When trigonal ordered Ge₀.₁₂₅Si₀.₈₇₅ [P3m1, trigonal] is calculated with TASK, the calculated E_g^dir is 1.650 eV.
We ran hybrid DFT (HSE06) on trigonal Al₃NP₂ [P3m1, trigonal] ((0001)-plane biaxial strain: -1%) and found that its calculated E_g^dir is 0.845 eV, its E_strained − E_unstrained is 2.295 meV atom⁻¹ and its mean in-plane stress σ_∥ (positive = tensile) is -2.199 GPa.
We ran DFT (LDA) on cubic RhPS [P2₁3, cubic] and found that its calculated E_g^dir is 1.750 eV.
When Li3NbO4 [I4/mmm] (at 6 GPa) is calculated with DFT-PBEsol, the calculated E_g^dir is 1.181 eV.
We ran DFT-PBEsol on Hg2Zn4S3Se3 [P3m1] (-1% uniaxial strain along [0001]) and found that its calculated E_g^dir is 0.504 eV.
When tetragonal Mg₂CuGaSe₄ [I4̄2m, tetragonal] ([110] axis strained uniaxially by +0.8%) is calculated with hybrid DFT (HSE06), the calculated E_g^dir is 2.201 eV.
We ran hybrid DFT (HSE06) on tetragonal LiAgMoO₄ [I4̄, tetragonal] and found that its calculated E_g^dir is 4.619 eV.
We ran hybrid DFT (HSE06) on GaAl4N2P3 [I-4m2] and found that its calculated E_g^dir is 0.575 eV.
When monoclinic ordered Mg₀.₂₅Cd₀.₇₅S₀.₅Te₀.₅ [Pm, monoclinic] is calculated with hybrid DFT (HSE06), the calculated E_g^dir is 1.494 eV.
When CaAl4As4Se [R3m] is calculated with DFT (LDA), the calculated E_g^dir is 1.136 eV.
When orthorhombic Cu₂MgGeS₂Te₂ [Fmm2, orthorhombic] (at the lattice parameters of Cu₂CdGeS₂Te₂) is calculated with HISS, the calculated E_g^dir is 1.469 eV.
We ran r²SCAN+D4 on trigonal InSiS₃ [P3̄1m, trigonal] and found that its calculated E_g^dir is 2.386 eV.
When monoclinic AgInTe₂O₈ [C2/m, monoclinic] ((001)-plane biaxial strain: +3%) is calculated with hybrid DFT (HSE06), the calculated E_g^dir is 1.990 eV, the E_strained − E_unstrained is 7.325 meV atom⁻¹ and the mean in-plane stress σ_∥ (positive = tensile) is 2.224 GPa.
When rhombohedral ordered In₀.₂Ga₀.₆Al₀.₂N [R3m, rhombohedral] ((0001)-plane biaxial strain: -1.6%) is calculated with DFT (LDA), the calculated E_g^dir is 0.815 eV.
When monoclinic Pb₂Sn₂HgSe₅ [Cm, monoclinic] (at the lattice parameters of Pb₂Sn₂HgS₅) is calculated with LAK, the calculated E_g^dir is 0.625 eV.
When cubic ZnTiF₆ [Fm3̄m, cubic] ((001)-plane biaxial strain: -1.5%) is calculated with hybrid DFT (HSE06), the calculated E_g^dir is 6.575 eV.
When SrLi2SiTe4 [I-42m] (+2.4% biaxial strain in the (001) plane, other dimensions held) is calculated with DFT-PBEsol, the calculated E_g^dir is 0.547 eV.
When Li2BeSiTe4 [I-4] is calculated with hybrid DFT (HSE06), the calculated E_g^dir is 2.675 eV and the hole conductivity effective mass (directional harmonic mean) is 0.368 m0.
We ran hybrid DFT (HSE06) on TiO₂(B) (shear strain of +1.5% between the [001] and [010] directions) and found that its calculated E_g^dir is 4.582 eV. In the lab, unstrained TiO2 (anatase, I41/amd) shows a smallest direct gap of 3.5 eV.
When trigonal Al₆As₅Sb [P3m1, trigonal] ((0001)-plane biaxial strain: +1.5%) is calculated with PBE0-1/3, the calculated E_g^dir is 2.662 eV.
When vacancy-ordered double perovskite Cs₂ZrBr₆ is calculated with PBEsol+D3(BJ)-ATM, the calculated E_g^dir is 2.644 eV. In the lab, Cs2ZrBr6 (Fm-3m) shows an optical gap of 3.76 eV (nanostructure, UV-visible absorption onset).
When BaB2SiSe6 [P1] is calculated with hybrid DFT (HSE06), the calculated E_g^dir is 3.275 eV.
We ran hybrid DFT (HSE06) on monoclinic Li₂BiSbSe₄ [P2/m, monoclinic] and found that its calculated E_g^dir is 1.293 eV.
We ran DD-r²SCANH on trigonal Hf₂SnS₄Se₂ [P3̄m1, trigonal] (shear strain of +1.8% between the [0001] and [11̄00] directions) and found that its calculated E_g^dir is 2.009 eV.
When rhombohedral ordered PbS₀.₂Se₀.₆Te₀.₂ [R3m, rhombohedral] is calculated with GW (G₀W₀@r²SCAN), the calculated E_g^dir is 0.798 eV.
When orthorhombic SrLaAuSTe₂ [Cmcm, orthorhombic] is calculated with DFT-PBEsol, the calculated E_g^dir is 0.683 eV.
We ran PBEsol+D3(BJ) on monoclinic CaMg₃H₄N₄ [P2, monoclinic] and found that its calculated E_g^dir is 2.286 eV.
When rock-salt CaO ((111)-plane biaxial strain: -0.8%) is calculated with hybrid DFT (HSE06), the calculated E_g^dir is 5.650 eV. In the lab, unstrained CaO (Fm-3m) shows a smallest direct gap of 7.08 eV (assigned to Γ though others put the least direct gap at X, at an unstated temperature).
When rhombohedral ordered CaS₀.₅Te₀.₅ [R3m, rhombohedral] is calculated with AM05, the calculated E_g^dir is 2.166 eV.
When rhombohedral TiSn₃S₇Se [R3m, rhombohedral] is calculated with hybrid DFT (HSE06), the calculated E_g^dir is 1.337 eV.
When monoclinic As₂STeSe [P2/m, monoclinic] is calculated with rVV10, the calculated E_g^dir is 0.253 eV.
We ran DFT (r2SCAN) on zinc-blende CdS [F-43m] and found that its calculated E_g^dir is 1.532 eV. Measurements on it find a band gap of 2.4 eV (sphalerite).